Calculated properties

Calculations on monoclinic Pt₂Te₂SeS (Pm) with hybrid DFT (HSE06) yield a computed energy gap of 0.00 eV.
With DFT (LDA), we obtain for monoclinic Zn₂Sn₂Bi₃As (C2) a mean atomic volume of 30.4 Å³/atom.
Calculations on orthorhombic BaScLiSSe₂ (Cmcm) ((100)-plane biaxial strain: +1%) with DFT (PBEsol) yield a mean atomic volume of 22.8 Å³/atom.
With DFT (PBEsol), we obtain for chalcopyrite CdSiAs₂ ((100) biaxial strain, ε∥ = +2%, ε⊥ = 0) an E_strain of 8.322 meV atom⁻¹ and a direction-averaged in-plane stress σip (positive for tension) of 2.698 GPa.
With r²SCAN+D3(BJ), we obtain for orthorhombic Li₂SiS₃ (Cmc2₁) (remark: without LO-TO splitting) a highest-frequency Γ mode without LO–TO splitting of 600 1/cm.
Calculations on SnSiGe2 (C2/m) with PET-OMAD-S (machine-learned potential) yield a lowest zone-center optical phonon frequency (negative if imaginary) of 41.46 1/cm.
Experimentally, CdGa2O4 (Fd-3m) has a band gap of 3.5 eV (powder, diffuse reflectance). Calculations on spinel CdGa₂O₄ (Fd3̄m) with hybrid DFT (HSE06) yield a computed energy gap of 3.41 eV.
Calculations on tetragonal Cd₄HgTe₅ (I4̄m2) with Stillinger-Weber (force field) (remark: without LO-TO splitting) yield a highest-frequency Γ mode without LO–TO splitting of 202 1/cm.